{"compound": "CePdP", "space_group": "P63/mmc", "method": "GGA-PBEsol", "remark": "without LO-TO splitting", "top zone-centre optical mode [cm-1]": 319}
{"compound": "SrSb", "space_group": "Immm", "method": "PET-OMat-S (machine-learned potential)", "remark": "without LO-TO splitting", "top zone-centre optical mode [cm-1]": 164}
{"compound": "rock salt cadmium monoxide", "method": "GGA-PBEsol", "remark": "without LO-TO splitting", "top zone-centre optical mode [cm-1]": 259, "measured": "highest zone-centre phonon 262 cm⁻¹ (rocksalt, infrared measurements)"}
{"compound": "Si2CN4", "space_group": "Aea2", "system": "+1.2% uniaxial strain along [100]", "method": "r²SCAN", "remark": "without LO-TO splitting", "top zone-centre optical mode [cm-1]": 2337}